First-principles data

r²SCAN predicts that Cs3RbAu2P2 (Pm) has a shortest center-to-vertex distance in the P coordination polyhedron of 2.401 Å and a d$_{max}$ from P to its first coordination shell of 2.401 Å.

HSE predicts that Mg4TeSe3 (Pm-3m) (-2% biaxial strain in the (111) plane) has a computed VBM–CBM gap of 1.93 eV.

r²SCAN gives CsRbOsO$_2$F$_4$ (Cm, monoclinic) (+3% biaxial strain in the (001) plane, other dimensions held) a computed lowest direct band-gap energy E$_{dir}$ of 1.683 eV.

GGA-PBEsol gives SnCSi$_6$ (P-42m, tetragonal) an incompressibility of 96 GPa.

r²SCAN gives YLuV2O8 (I-4) (remark: without LO-TO splitting) a highest Γ-point phonon frequency of 845 cm^-1.

r²SCAN gives TiW2NbC2 (Pm) (on the lattice of TiTa2NbC2) a density of states within about 0.2 eV of the Fermi energy of 0.379 states/eV per atom, a Drude plasma energy ħω_p averaged over directions of 3.823 eV and a mean ρ$_0$ × λ over crystal directions of 16.73 10⁻¹⁶ Ω m².

optB88-vdW predicts that CsSrInCl$_6$ (P312, trigonal) has a G$_{VRH}$ of 4.39 GPa, a VRH-averaged elastic modulus E of 11.88 GPa, an elastic tensor component C$_{11}$ of 27.77 GPa, an elastic tensor component C$_{12}$ of 18.85 GPa and an elastic tensor component C$_{13}$ of 11.27 GPa.

PET-MAD-S 1.6 (machine-learned potential) predicts that CaPtN (P4/mmm) has an incompressibility of 108 GPa.

r²SCAN+SOC predicts that WFe$_2$ScN (P4/mmm, tetragonal) has a density of states within about 0.4 eV of the Fermi energy of 0.527 states/eV per atom, a largest atomic spin magnetic moment of 2.426 Bohr magnetons and a maximum absolute local orbital moment of 0.078 Bohr magnetons.

DD-RSH-CAM predicts that nitratine (NaNO$_3$) (R-3c, rhombohedral) has a computed lowest direct band-gap energy E$_{dir}$ of 9.796 eV.

GGA-PBEsol predicts that CsRhSe$_2$ (R-3m, rhombohedral) has a m$_h$* (harmonic average over directions) of 0.859 m0, a G$_{VRH}$ of 31.42 GPa, a VRH-averaged elastic modulus E of 80.07 GPa, an elastic tensor component C$_{11}$ of 121.7 GPa and an elastic tensor component C$_{12}$ of 37.65 GPa.

PET-OMAD-S (machine-learned potential) gives LuMo5 (P4/mmm) (+1% uniaxial strain along [100]) a frequency of the lowest Γ-point optical mode (negative values denote imaginary frequencies) of 74.68 cm^-1.

r²SCAN predicts that rock salt VC (Fm-3m, cubic) (+3.38% shear strain between [110] and [001]) (remark: without LO-TO splitting) has a highest Γ-point phonon frequency of 533 cm^-1.

GGA-PBEsol predicts that rock salt KF (-0.8% biaxial strain in the (111) plane) has a frequency of the lowest Γ-point optical mode (negative values denote imaginary frequencies) of 186.8 cm^-1.

PET-OMat-S (machine-learned potential) gives Pd$_2$GaSi (P4/mmm, tetragonal) a formation energy from the elements of -0.44 eV/atom.

r²SCAN predicts that ZrTa$_2$TiSi$_2$ (Cm, monoclinic) has an atomic volume of 16.6 Å3/atom.

r²SCAN gives zinc blende CdS (-0.5% biaxial strain in the (110) plane) a frequency of the lowest Γ-point optical mode (negative values denote imaginary frequencies) of 231.0 cm^-1, a mean phonon thermal conductivity κ$_{ph}$ at a temperature of 300 K of 15.39 W/mK and an orientation-averaged phonon thermal conductivity at 300 K for isotopically pure material of 16.25 W/mK. Experiment gives unstrained CdS (P63mc) a thermal conductivity of 0.2 W/(cm K) (300 K).

r²SCAN+D3(BJ) gives IrSnSe$_4$ (C2/m, monoclinic) (+1.6% biaxial strain in the (100) plane, other dimensions held) a frequency of the lowest Γ-point optical mode (negative values denote imaginary frequencies) of 63.92 cm^-1.

r²SCAN predicts that VNb$_2$ (I4/mmm, tetragonal) (on the lattice of VMo2) (remark: without LO-TO splitting) has a highest Γ-point phonon frequency of 242 cm^-1.

LDA predicts that Cd$_2$Zn$_3$S$_3$Se$_2$ (Imm2, orthorhombic) has an atomic volume of 22.1 Å3/atom.

r²SCAN gives HfCrSi$_2$C$_4$ (P3m1, trigonal) (on the lattice of HfTaSi2C4) a frequency of the lowest Γ-point optical mode (negative values denote imaginary frequencies) of 65.86 cm^-1.

GGA-PBEsol gives Ga$_5$NAs$_4$ (I-4m2, tetragonal) a formation energy from the elements of -0.20 eV/atom.

vdW-DF3-opt2 gives NaLiZrF$_6$ (P312, trigonal) a G$_{VRH}$ of 28.88 GPa, a VRH-averaged elastic modulus E of 73.36 GPa, a largest normal-mode wavenumber at the simulation cell's Brillouin-zone center of 563.6 cm^-1, a mixing energy relative to Na$_2$ZrF$_6$ and Li$_2$ZrF$_6$ in the P-31m structure of 13.79 meV atom⁻¹, a Poisson's ratio from the Hill-averaged bulk and shear moduli of 0.270 and a polycrystalline longitudinal sound velocity of 5.153 km/s.

r²SCAN gives zinc blende ZnSe (F-43m, cubic) (+2% biaxial strain in the (110) plane) an atomic volume of 23.3 Å3/atom. In the lab, unstrained ZnSe (F-43m) shows a volume of 22.76 Å³/atom (diffraction).